[r2SCAN meta-GGA] AuGa (space group Pnma, No. 62) (remark: metallic, and in good metals electrons carry most of the heat): ratio of bulk to shear moduli (K/G) = 3.58, speed of sound (longitudinal) = 3.33 km/s, shear sound velocity = 1.50 km/s, average acoustic velocity = 1.69 km/s, Debye temperature θ_D = 193 K, κ_L,min = 0.52 W/mK
[r2SCAN meta-GGA] VMo2S4 (space group C2/c, No. 15): ratio of bulk to shear moduli (K/G) = 1.44, speed of sound (longitudinal) = 6.07 km/s, shear sound velocity = 3.64 km/s, average acoustic velocity = 4.03 km/s, Debye temperature θ_D = 470 K, κ_L,min = 1.1 W/mK
[r²SCAN+rVV10] CaC2S2O6F6 (space group R-3, No. 148): ratio of bulk to shear moduli (K/G) = 1.40, speed of sound (longitudinal) = 2.75 km/s, shear sound velocity = 1.66 km/s, average acoustic velocity = 1.84 km/s, Debye temperature θ_D = 224 K, κ_L,min = 0.57 W/mK
[r2SCAN meta-GGA] Ti (space group Ibam, No. 72) (remark: metallic, and in good metals electrons carry most of the heat): ratio of bulk to shear moduli (K/G) = 2.36, speed of sound (longitudinal) = 6.18 km/s, shear sound velocity = 3.21 km/s, average acoustic velocity = 3.60 km/s, Debye temperature θ_D = 414 K, κ_L,min = 1.0 W/mK [expt.: Ti (P63/mmc): longitudinal speed of sound 6.07 km/s (polycrystal, 295 K), transverse speed of sound 3.1 km/s (isotropic), mean speed of sound 3.499 km/s (Debye average of CRC Handbook measured speeds); Ti (phase not stated): Debye temperature 420 K (low temperature limit)]
[r²SCAN+rVV10] La2SbTe (space group Pmmn) (remark: metallic, and in good metals electrons carry most of the heat): ratio of bulk to shear moduli (K/G) = 1.86, speed of sound (longitudinal) = 3.98 km/s, shear sound velocity = 2.23 km/s, average acoustic velocity = 2.48 km/s, Debye temperature θ_D = 227 K, κ_L,min = 0.44 W/mK
[r2SCAN meta-GGA] CaScPt (space group Pnma, No. 62) (remark: metallic, and in good metals electrons carry most of the heat): ratio of bulk to shear moduli (K/G) = 3.05, speed of sound (longitudinal) = 3.86 km/s, shear sound velocity = 1.85 km/s, average acoustic velocity = 2.08 km/s, Debye temperature θ_D = 216 K, κ_L,min = 0.52 W/mK
[r2SCAN meta-GGA] Sc2GeSe (space group Pmmn, No. 59) (remark: metallic, and in good metals electrons carry most of the heat): ratio of bulk to shear moduli (K/G) = 1.55, speed of sound (longitudinal) = 5.56 km/s, shear sound velocity = 3.27 km/s, average acoustic velocity = 3.63 km/s, Debye temperature θ_D = 392 K, κ_L,min = 0.89 W/mK
[r2SCAN meta-GGA] HfPdZn (space group Cmcm, No. 63) (remark: metallic, and in good metals electrons carry most of the heat): ratio of bulk to shear moduli (K/G) = 2.84, speed of sound (longitudinal) = 4.41 km/s, shear sound velocity = 2.16 km/s, average acoustic velocity = 2.42 km/s, Debye temperature θ_D = 281 K, κ_L,min = 0.74 W/mK
[r2SCAN meta-GGA] ordered Mg4.5Zn0.5In (space group P4/mmm, No. 123) (remark: metallic, and in good metals electrons carry most of the heat): ratio of bulk to shear moduli (K/G) = 1.97, speed of sound (longitudinal) = 4.79 km/s, shear sound velocity = 2.63 km/s, average acoustic velocity = 2.94 km/s, Debye temperature θ_D = 315 K, κ_L,min = 0.73 W/mK
[r2SCAN meta-GGA] ordered Hf0.5Zr0.5Ge2 (space group Amm2, No. 38) (remark: metallic, and in good metals electrons carry most of the heat): ratio of bulk to shear moduli (K/G) = 1.54, speed of sound (longitudinal) = 5.09 km/s, shear sound velocity = 3.00 km/s, average acoustic velocity = 3.33 km/s, Debye temperature θ_D = 378 K, κ_L,min = 0.90 W/mK
[r2SCAN meta-GGA] HfTiO4 (space group Cmmm): ratio of bulk to shear moduli (K/G) = 2.03, speed of sound (longitudinal) = 7.40 km/s, shear sound velocity = 4.04 km/s, average acoustic velocity = 4.50 km/s, Debye temperature θ_D = 594 K, κ_L,min = 1.7 W/mK
[r²SCAN+rVV10] Sn6As2Te3Se (space group C2/m, No. 12) (remark: metallic, and in good metals electrons carry most of the heat): ratio of bulk to shear moduli (K/G) = 2.35, speed of sound (longitudinal) = 3.65 km/s, shear sound velocity = 1.90 km/s, average acoustic velocity = 2.13 km/s, Debye temperature θ_D = 209 K, κ_L,min = 0.45 W/mK
[r2SCAN meta-GGA] chalcopyrite GaAlAs2 (space group I-42d): ratio of bulk to shear moduli (K/G) = 1.61, speed of sound (longitudinal) = 5.50 km/s, shear sound velocity = 3.21 km/s, average acoustic velocity = 3.56 km/s, Debye temperature θ_D = 373 K, κ_L,min = 0.82 W/mK
[r²SCAN+rVV10] C14H8N6O4Pb (space group P2_12_12, No. 18): ratio of bulk to shear moduli (K/G) = 3.12, speed of sound (longitudinal) = 4.00 km/s, shear sound velocity = 1.90 km/s, average acoustic velocity = 2.13 km/s, Debye temperature θ_D = 297 K, κ_L,min = 0.95 W/mK
[r2SCAN meta-GGA] Na14Ba14CaN6 (space group Fm-3m, No. 225) (remark: metallic, and in good metals electrons carry most of the heat): ratio of bulk to shear moduli (K/G) = 1.71, speed of sound (longitudinal) = 2.22 km/s, shear sound velocity = 1.27 km/s, average acoustic velocity = 1.42 km/s, Debye temperature θ_D = 122 K, κ_L,min = 0.22 W/mK
[r²SCAN+U] Na3Mn2SbO6 (space group C2/m, No. 12): ratio of bulk to shear moduli (K/G) = 1.72, speed of sound (longitudinal) = 6.19 km/s, shear sound velocity = 3.54 km/s, average acoustic velocity = 3.93 km/s, Debye temperature θ_D = 516 K, κ_L,min = 1.4 W/mK